Simulation summary

KCuZnO2 in C2/m by MACE-MPA-0 (machine-learned potential) → E<sub>f</sub> -1.11 eV atom⁻¹
cubic perovskite lead zirconate by DFT-LDA → E<sub>f</sub> -2.85 eV atom⁻¹
CdI2-type tin diselenide by SG4 (remark: doubtful: it includes the strain energy of another functional's geometry) → E<sub>f</sub> -0.38 eV atom⁻¹; vs expt.: formation enthalpy -124.7 kJ/mol (298 K)
TaNbSe in I4mm by PET-MAD-S 1.6 (machine-learned potential) (remark: doubtful: it includes the strain energy of another functional's geometry) → E<sub>f</sub> -0.58 eV atom⁻¹
In<sub>2</sub>SbTe<sub>3</sub> in P-3m1 by r2SCAN+rVV10 → E<sub>f</sub> -0.32 eV atom⁻¹
HfRhAgSn in F-43m by r2SCAN meta-GGA → E<sub>f</sub> -0.40 eV atom⁻¹
Zn3Sr3SeTeS4 in C2, no. 5 by r2SCAN meta-GGA → E<sub>f</sub> -1.43 eV atom⁻¹
AgGa2S3Br in Cm by PET-MAD-S 1.6 (machine-learned potential) → E<sub>f</sub> -0.79 eV atom⁻¹
TiOF2 in P4/mmm by r2SCAN meta-GGA → E<sub>f</sub> -3.48 eV atom⁻¹
K<sub>2</sub>InScI<sub>6</sub> in R3 by rSCAN (remark: doubtful: it includes the strain energy of another functional's geometry) → E<sub>f</sub> -1.46 eV atom⁻¹
Pd4CuNiIn6 in I4/mmm by SevenNet-0 (machine-learned potential) → E<sub>f</sub> -0.36 eV atom⁻¹
indium(III) telluride in Fmm2 by rev-vdW-DF2 → E<sub>f</sub> -0.21 eV atom⁻¹; vs expt.: In2Te3 (β, F-43m): formation enthalpy -199 kJ/mol
Ni<sub>7</sub>Ga in I4/mmm by rMS-RPBEl (remark: doubtful: it includes the strain energy of another functional's geometry) → E<sub>f</sub> -0.15 eV atom⁻¹
NaLiHfTeO<sub>6</sub> in R3 by GGA-PBEsol → E<sub>f</sub> -2.16 eV atom⁻¹
Cs<sub>2</sub>Li<sub>2</sub>RhO<sub>4</sub> in Immm by GGA-PBEsol → E<sub>f</sub> -1.36 eV atom⁻¹
Ge<sub>2</sub>SnSi<sub>3</sub>C<sub>6</sub> in P1 by SOGGA → E<sub>f</sub> 0.49 eV atom⁻¹
Rb<sub>2</sub>PtC<sub>6</sub>N<sub>6</sub> in P-31m by DFT-LDA (remark: doubtful: it includes the strain energy of another functional's geometry) → E<sub>f</sub> 0.06 eV atom⁻¹
C6H6N2OTe2 in P21 by r2SCAN+D3(BJ) → E<sub>f</sub> 0.02 eV atom⁻¹
primitive-mixed CuAu CZTS by PET-OMAD-S (machine-learned potential) → E<sub>f</sub> -0.49 eV atom⁻¹; vs expt.: Cu2ZnSnS4 (I-4): formation enthalpy -467.6 kJ/mol
Tl<sub>2</sub>NbO<sub>3</sub>F in I4mm by vdW-DF2 → E<sub>f</sub> -2.37 eV atom⁻¹
In5GaN3Sb3 in P3m1 by MACE-MPA-0 (machine-learned potential) → E<sub>f</sub> 0.06 eV atom⁻¹
KBe<sub>2</sub>BO<sub>3</sub>Br<sub>2</sub> in R32 by GGA-PBEsol → E<sub>f</sub> -2.30 eV atom⁻¹
GeSn<sub>3</sub>S<sub>5</sub>Te<sub>3</sub> in P3m1 by r2SCAN+D3(BJ) → E<sub>f</sub> -0.26 eV atom⁻¹
TaNi in Pnma by GGA-PBEsol → E<sub>f</sub> -0.20 eV atom⁻¹